Simulation summary

At the DFT-PBEsol level, NaBiTi2O6 (P4mm) shows a softest optical mode frequency at q = 0 (negative if unstable) of 67.27 cm⁻¹, a direction-averaged optical dielectric constant of 5.840, a n∞ (orientational average) of 2.417 and a Δn (ne − no) of -0.099. In the lab, Na0.5Bi0.5TiO3 (alloy, R3c) shows a refractive index of 2.346 (film, at 2066 nm, ellipsometry).
According to GFN1-xTB (tight binding), zinc-blende GaAs (F-43m) (+4.5% uniaxial strain along [110], other dimensions held) has a softest optical mode frequency at q = 0 (negative if unstable) of 184.5 cm⁻¹.
According to DFT-PBE, NbTaC2 (P-6m2) (at 20 GPa) has a softest optical mode frequency at q = 0 (negative if unstable) of 218.7 cm⁻¹.
According to DFT-PBEsol, ZnCdO2 (P3m1) has a softest optical mode frequency at q = 0 (negative if unstable) of 62.34 cm⁻¹.